First-principles data

Task: estimate the r²SCAN result for a (110)-cut slab of gallium bismide (~11 Å thick).
Answer: ionisation energy 4.1 eV

Task: estimate the RPBE result for the (11-20) facet of trigonal GaAlN2 (space group P3m1) (d_slab = 6.3 Å).
Answer: ionisation energy 5.7 eV

Task: estimate the GGA-PBE result for the (100) facet of orthorhombic RbO (space group Immm) (d_slab = 8.3 Å).
Answer: ionisation energy 1.9 eV

Experiment gives the (110) surface of GaSb (F-43m) an ionisation energy of 4.76 eV (single crystal, (110) face, photoelectric threshold).
Q: What does r2SCAN+D4 give for the (110) facet of zinc-blende gallium(III) antimonide (d_slab = 6.6 Å)?
A: The ionisation energy is 4.8 eV.

Task: estimate the HSE06@PBE result for the (001) surface of SnGeO4 (space group P21/c) (4.9 Å film).
Answer: ionisation energy 8.7 eV

Q: What does vdW-DF-cx give for an isolated sheet of hexagonal boron monoarsenide (space group P63/mmc) (layer number N = 1)?
A: The ionisation energy is 5.0 eV.

Task: estimate the PBE0@PBE result for an isolated sheet of monoclinic WMoSe2Te2 (space group Pm) (layer number N = 1).
Answer: ionisation energy 5.4 eV

In experiments on Sb2Se3 (orthorhombic, Pbnm setting, Pnma), the ionisation energy is 5.13 eV ((100) face, XPS valence band edge and secondary electron cut-off).
Q: What does PBE+D4 give for an isolated sheet of rhombohedral diantimony triselenide (space group R-3m) (layer count 2)?
A: The ionisation energy is 5.2 eV.

Task: estimate the HSE06@PBE result for the (10-10) facet of α-beryllium monoxide (d_slab = 7.0 Å).
Answer: ionisation energy 8.4 eV

Q: What does GGA-PBE give for the (001) facet of rock-salt cadmium monoxide (d_slab = 4.7 Å)?
A: The ionisation energy is 4.9 eV.

Task: estimate the GGA-PBE result for the (010) facet of orthorhombic ditantalum pentoxide (space group Pmmn) (d_slab = 13.1 Å).
Answer: ionisation energy 5.6 eV

Experiment gives ZnS (phase not stated) an ionisation energy of 7.5 eV.
Q: What does r²SCAN give for the (10-10) facet of 6H-zinc monosulfide (d_slab = 4.4 Å)?
A: The ionisation energy is 5.1 eV.

Task: estimate the GGA-PBEsol result for the (110) facet of cubic potassium hydride (space group Fm-3m) (d_slab = 4.0 Å).
Answer: ionisation energy 3.5 eV

Q: What does DFT-LDA give for the (11-20) facet of trigonal Ge3SSeTe (space group P3m1) (d_slab = 6.0 Å)?
A: The ionisation energy is 4.9 eV.

Task: estimate the DFT-LDA result for an isolated sheet of monoclinic HfTiS6 (space group Pm) (layer number N = 1) (remark: doubtful).
Answer: ionisation energy 6.0 eV

Task: estimate the GGA-PBEsol result for the (100) facet of wurtzite-derived magnesium germanium nitride (d_slab = 5.5 Å).
Answer: ionisation energy 5.0 eV

Task: estimate the DFT-LDA result for the (110) facet of chalcopyrite AISe (space group I-42d) (d_slab = 6.6 Å).
Answer: ionisation energy 5.8 eV

Q: What does GGA-PBEsol give for the (100) facet of monoclinic NaAgO2 (space group C2/m) (d_slab = 5.6 Å)?
A: The ionisation energy is 5.6 eV.

Q: What does SCAN give for the (11-20) facet of trigonal InGaAlSb3 (space group P3m1) (d_slab = 4.4 Å)?
A: The ionisation energy is 5.1 eV.

Q: What does PBE+rVV10L give for the (001) surface of rutile GeO2 (space group P42/mnm) (8.7 Å film)?
A: The ionisation energy is 7.0 eV.

Q: What does SCAN give for an isolated sheet of molybdic anhydride?
A: The ionisation energy is 8.9 eV.

Q: What does PBE+D3(BJ) give for a sheet of ZrSSe (space group R3m) (1 layer) (remark: doubtful)?
A: The ionisation energy is 6.6 eV.

Q: What does GGA-PBE give for the (100) facet of orthorhombic GaAlAs2 (space group Pmn21) (d_slab = 10.1 Å)?
A: The ionisation energy is 5.1 eV.

Task: estimate the GGA-PBEsol result for the (010) facet of monoclinic hafnium zirconate (space group P21/m) (d_slab = 5.4 Å).
Answer: ionisation energy 5.2 eV